{"compound": "Ru2NiCu", "space_group": "R-3m, no. 166", "system": "(11-20)-oriented surface, slab thickness = 7.8 Å", "method": "DFT (PBEsol)", "surface energy σ [J/m^2]": 2.75}
{"compound": "ordered Sn0.5Ge0.5SSe", "space_group": "Pm, no. 6", "method": "PET-OMat-S+D3(BJ) (machine-learned potential)", "volume per atom [Å3/atom]": 22.6}
{"compound": "Au", "space_group": "I4/mmm, no. 139", "system": "neutral single vacancy, biaxially strained by +1.6% in the (001) plane, cell of 27 atoms", "method": "DFT (PBEsol)", "mean outward displacement of first-shell atoms from the defect site [angstrom]": -0.050, "maximum change in position of a host atom [angstrom]": 0.062}
{"compound": "hcp Ni", "space_group": "P6_3/mmc, no. 194", "system": "(0001)-oriented surface, slab thickness = 16.1 Å", "method": "DFT (PBEsol)", "DOS near EF (about ±0.2 eV) [states/eV per atom]": 1.976, "DOS spin polarization near EF [%]": -83.26, "largest local magnetic moment (spin contribution) [Bohr magnetons]": 0.715}
{"compound": "ordered AlP0.8As0.2", "space_group": "R3m, no. 160", "system": "(11-20)-oriented surface, slab thickness = 7.8 Å", "method": "DFT (PBE)", "VBM depth below vacuum [eV]": 5.65}
{"compound": "CaFCl", "space_group": "P4/nmm", "system": "O substituting for F, under +0.75% of biaxial strain in the (001) plane, 12.5% O", "method": "DFT-LDA", "unit-cell parameter a [angstrom]": 3.808, "lattice parameter c [angstrom]": 6.576, "average bond length at the dopant site (4 nearest neighbors) [angstrom]": 2.281, "relative change in volume per atom [%]": -0.191}
{"compound": "TeSeO6", "space_group": "P2_1/c, no. 14", "method": "PBE+D3(BJ)", "theoretical bandgap [eV]": 0.79}
{"compound": "TiVO4", "space_group": "P21/m", "method": "DFT (PBEsol)", "average distance d_avg from V to the 5 nearest atoms [angstrom]": 1.851}
{"compound": "SnGePCl", "space_group": "Pmn2_1, no. 31", "method": "HSE06@PBE", "theoretical bandgap [eV]": 1.33}
{"compound": "In3AsSb2", "space_group": "I-4m2, no. 119", "system": "(100)-oriented surface, slab thickness = 6.9 Å", "method": "HSE03", "conduction band minimum below the vacuum level [eV]": 4.22}
{"compound": "BiSeBr", "space_group": "Pnma, no. 62", "method": "r2SCAN meta-GGA", "crystal density [g/cm^3]": 6.366, "mean NN distance [angstrom]": 2.845, "unit-cell parameter a [angstrom]": 8.077, "cell length b [angstrom]": 4.118, "lattice parameter c [angstrom]": 11.54, "average distance d_avg from Br to the 2 nearest atoms [angstrom]": 3.060, "expt.": "density 6.94 g/cm³ (298 K, X-ray), a = 8.214, b = 4.108, c = 10.477 Å (powder XRD, on the paper's own axes)"}
{"compound": "SrIr2", "space_group": "I4_1/amd, no. 141", "system": "La at the Sr position, 25% La-doped, under -1% (001) epitaxial strain", "method": "DFT (PBE)", "DOS near EF (about ±0.4 eV) [states/eV per atom]": 0.865}
{"compound": "Si3CGe2", "space_group": "P3m1, no. 156", "method": "r2SCAN meta-GGA", "DOS near EF (about ±0.2 eV) [states/eV per atom]": 0.102}
{"compound": "GeSb", "space_group": "Fm-3m, no. 225", "system": "(001)-oriented surface, slab thickness = 8.6 Å", "method": "DFT (PBEsol)", "DOS near EF (about ±0.2 eV) [states/eV per atom]": 0.500}
{"compound": "MnC2O6", "space_group": "P2_1/c, no. 14", "method": "LDA+U", "largest local magnetic moment (spin contribution) [Bohr magnetons]": 3.239}
{"compound": "BaCd2Sb2", "system": "(10-11) film, about 7 Å thick (on the ordered crystal's own axes), with Eu for the outermost Ba", "method": "DFT (PBEsol)", "largest local magnetic moment (spin contribution) [Bohr magnetons]": 6.641}